Simulation summary

- orthorhombic In₃PAsBi in Imm2, no. 44: r²SCAN V/N 30.6 Å³ per atom
- Al4N3As in Pmm2: r²SCAN mean density of states in a window of roughly ±0.2 eV centred on E_F 0.101 states/eV per atom
- roquesite (copper indium sulfide): PET-MAD-S 1.6 (machine-learned potential) V/N 21.2 Å³ per atom; vs experiment: volume = 21.22 Å³/atom (diffraction)
- tetragonal ordered MgSe₀.₅Te₀.₅ in P4/mmm, no. 123: LDA lowest optical phonon frequency at Γ (imaginary shown as negative) 41.28 1/cm
- monoclinic Li₆YLuP₄ in C2/m, no. 12: PBEsol B_0 66 GPa
- cubic BeZn₃Te₄ in P4̄3m, no. 215, biaxial ε_∥ = +1.5%, (001) plane: CAM-B3LYP computed direct gap E_g,dir 4.946 eV
- monoclinic CdSnO₃ (cadmium metastannate) in P2₁/m, no. 11, -2.25% [010] uniaxial strain, lateral dimensions fixed: r2SCAN+D3(BJ) E_strain 5.241 meV per atom, σ (uniaxial, tension positive) -5.136 GPa
- cubic GaP (gallium phosphide) in Pa3̄, no. 205: r²SCAN E_form -0.34 eV/atom; vs experiment: GaP (cubic, F-43m): formation enthalpy = -102.5 kJ/mol (298 K)
- scheelite-type KTcO4 in I41/a: LDA computed band-gap energy 3.11 eV
- monoclinic Ga₂AlPAs₂ in Cm, no. 8: r²SCAN B_0 79 GPa
- chalcopyrite magnesium silicon nitride, under 5 GPa pressure: r²SCAN unit-cell edge length a 4.560 Å, c lattice constant 7.909 Å, calculated density 3.248 g/cm³, average nearest-neighbor distance 1.821 Å, distance from nitrogen to the closest atom in its first coordination shell 1.739 Å, longest center-to-vertex distance in the N coordination polyhedron 1.739 Å; vs experiment: MgSiN2 (Pna21) at ambient pressure: density = 3140 kg/m³ (ceramic, 300 K)
- tetragonal ZnAlBO₄ in I4̄, no. 82: HSE06 E_form -2.52 eV/atom
- Ti3Sn2S5Se5 in P3m1, at 2 GPa: r2SCAN+D3(BJ) (remark: without LO-TO splitting) highest Γ-point phonon frequency 365 1/cm
- kesterite Cu₂ZnGeTe₄: PET-OMAD-S (machine-learned potential) E_form -0.13 eV/atom
- monoclinic CuHg₂TlTe₄ in Cm, no. 8: r²SCAN calculated density 7.331 g/cm³, average nearest-neighbor distance 2.723 Å, unit-cell edge length a 16.86 Å, b lattice parameter 4.540 Å, c lattice constant 7.875 Å, cell angle beta (conventional cell) 117.6 degrees
- tetragonal BaVNiP₂ in I4̄m2, no. 119: PBEsol elastic constant C13 54.15 GPa, elastic constant C33 108.4 GPa, elastic constant C44 45.70 GPa, max. atomic spin moment m_s 0.865 Bohr magnetons, isotropic Poisson ratio (VRH) 0.257, polycrystalline longitudinal elastic wave velocity v_l 5.139 km/s